MoWTa2Se8 [Pmm2, orthorhombic] was studied in DFT (LDA), where its atomic volume equals 20.3 Å³/atom. Within DFT-PBE, Tc4V9P [P6_3/mmc, hexagonal] is found to have a largest local magnetic moment (spin contribution) of 0.000 μB. VMoSSe3 [P3m1] was studied in rev-vdW-DF2, where its atomic volume equals 19.6 Å³/atom. Within MACE-MPA-0 (machine-learned potential), Ti3Ba4O10 [Cmce, orthorhombic] (+2.4% uniaxial strain along [010]) is found to have an atomic volume of 14.6 Å³/atom. Zn5Mg3O8 [P3m1, trigonal] (+3% shear strain between [11-20] and [0001]) was studied in PET-OMat-S (machine-learned potential), where its strain-induced change in total energy equals 1.558 meV/atom and its shear component of the stress tensor equals 1.322 GPa. Within PET-OMAD-S (machine-learned potential), cubic HfSnO3 (at 3 GPa) is found to have an atomic volume of 13.5 Å³/atom. wurtzite magnesium telluride (+2% biaxial strain in the (11-20) plane, other dimensions held) was studied in SCAN, where its strain-induced change in total energy equals 6.871 meV/atom and its half-trace of the in-plane stress tensor (compression negative) equals 1.607 GPa. B4AlNP4 [R3m, rhombohedral] was studied in DFT-r2SCAN, where its computed minimum direct band gap equals 2.296 eV. Hf5SiN8 [I-4, tetragonal] (at 4 GPa) was studied in DFT-PBE, where its atomic volume equals 12.7 Å³/atom. Within DFT-PBE, a sheet of HgSnTeSe (+1.5% uniaxial strain in its plane, at right angles to a shortest lattice vector, other dimensions held) is found to have an average nearest-neighbor distance of 2.897 Å, a vertical distance between the top and bottom atoms of 3.682 Å, a shortest Se nearest-neighbour distance of 2.704 Å and a maximum first-shell bond length around selenium of 3.056 Å. Within DFT-PBE, fluorite-type LuH2 [Fm-3m] (-1% biaxial strain in the (111) plane) (remark: without LO-TO splitting) is found to have a highest phonon wavenumber at q = 0 (without LO–TO splitting) of 1202 1/cm. Measurements on unstrained LuH2 (Fm-3m) find a highest zone-centre phonon of 1200 cm⁻¹ (powder, Raman spectroscopy). Within DFT-PBEsol, B2 lithium bromide is found to have a computed minimum direct band gap of 3.733 eV. Measurements on LiBr (Fm-3m) find a band gap of 7.9 eV. Within DFT (LDA), HfSiC2 [P-4m2, tetragonal] is found to have a formation energy per atom of 0.04 eV per atom. Within PW91, Sn5Si3 [P3m1, trigonal] (+1.5% biaxial strain in the (0001) plane) is found to have an atomic volume of 31.1 Å³/atom. Within AM05, Al7CoTi4 [Imm2, orthorhombic] is found to have a formation energy per atom of -0.41 eV per atom. HNiS2 [Cmcm] was studied in PET-OMat-S (machine-learned potential), where its softest optical mode frequency at q = 0 (negative if unstable) equals -929.8 1/cm. Within PW91, MgCe [Pm-3m, cubic] (+0.8% uniaxial strain along [001]) is found to have an atomic volume of 27.8 Å³/atom. When unstrained MgCe (Pm-3m) is measured, the volume is 29.61 Å³/atom (diffraction). Within PET-OMat-S (machine-learned potential), NbTiHf2N4 [Pmmm, orthorhombic] (+1% biaxial strain in the (100) plane) is found to have an atomic volume of 11.2 Å³/atom. A sheet of molybdenum disulfide (MoS2) (+4% biaxial strain in its plane) was studied in DFT-PBEsol, where its ionisation energy equals 5.77 eV. Within LAK, Ta4CN3 [Cmmm, orthorhombic] is found to have an electronic density of states near the Fermi level (within about 0.2 eV) of 0.306 states/eV per atom. SnZrSe4 [P2/m, monoclinic] (+1.5% biaxial strain in the (100) plane) was studied in PBE+D3(BJ), where its lattice parameter a equals 5.898 Å, its lattice constant b equals 3.826 Å, its cell parameter along the c axis equals 6.811 Å, its crystal density equals 5.686 g/cm^3, its average nearest-neighbor distance equals 2.708 Å and its shortest Se nearest-neighbour distance equals 2.694 Å. Pt8GeSi7 [Pm] (+1.2% biaxial strain in the (001) plane) was studied in DFT-PBE, where its electronic density of states near the Fermi level (within about 0.4 eV) equals 0.266 states/eV per atom, its strain-induced change in total energy equals 3.623 meV/atom and its half-trace of the in-plane stress tensor (compression negative) equals 3.177 GPa. Within DFT-PBEsol, TiZr2Pb3O9 [Pm, monoclinic] (-0.8% biaxial strain in the (010) plane) is found to have a strain-induced change in total energy of 1.312 meV/atom and a half-trace of the in-plane stress tensor (compression negative) of -1.849 GPa. TaTiSi4 [F222, orthorhombic] was studied in DFT-PBEsol, where its lattice parameter a equals 4.772 Å, its lattice constant b equals 8.239 Å, its cell parameter along the c axis equals 8.581 Å, its crystal density equals 6.716 g/cm^3 and its average nearest-neighbor distance equals 2.533 Å.